Calculated properties

Compound & Space group & System & Theory & Result & measured \\
\hline
Li6Rh2Sn & P6/mmm & - & r2SCAN & formation energy per atom -0.25 eV atom⁻¹ & - \\
Ti2RuOs3Ge2 & P4/nmm & - & r2SCAN & formation energy per atom -0.51 eV atom⁻¹ & - \\
F$_{11}$Hf$_{2}$NaV & C2/m, no. 12 & - & r2SCAN+U & formation energy per atom -3.76 eV atom⁻¹ & - \\
BeAl$_{2}$O$_{4}$ (beryllium aluminate) & Fd$\bar{3}$m, no. 227 & - & r2SCAN & formation energy per atom -3.19 eV atom⁻¹ & BeAl2O4 (Pnma): formation enthalpy = -2280 kJ/mol (298 K) \\
Cs2NbVBr6 & Pmm2 & - & r2SCAN+U+rVV10 & D$_{calc}$ 4.77 g/cm^3 & - \\
Mn$_{5}$O$_{8}$ & C2/m, no. 12 & transition: Néel & r2SCAN+U fit to orders, Monte Carlo & Néel temperature from energy mapping 85 K & Néel temperature = 136 K (roughly) \\
BrCs$_{2}$H & P4/mmm, no. 123 & - & r2SCAN+rVV10 & V/N 33.4 Å3/atom & - \\
LiTl2LuF6 & Fm-3m & - & HSE06 & theoretical energy band gap 5.51 eV & - \\